DFT results

With DFT (r2SCAN), we obtain for monoclinic CaGa4O7 in C2/c (+2.4% uniaxial deformation along [100]) a mean atomic volume of 13.8 A^3/atom. As measured, unstrained CaGa4O7 (C2/c) has a volume of 13.36 Å³/atom (diffraction).
With DFT (r2SCAN), we obtain for rhombohedral BaSnO3 in R-3 a mean atomic volume of 16.2 A^3/atom. When BaSnO3 (Pm-3m) is measured, the volume is 13.87 Å³/atom (diffraction).
Calculations on orthorhombic Ba2SnBi2 in Immm with MACE-MPA-0 (machine-learned potential) yield a mean atomic volume of 38.4 A^3/atom.
With DFT (r2SCAN), we obtain for tetragonal Li3Hg2In3Se8 in P-4 a mean atomic volume of 27.1 A^3/atom.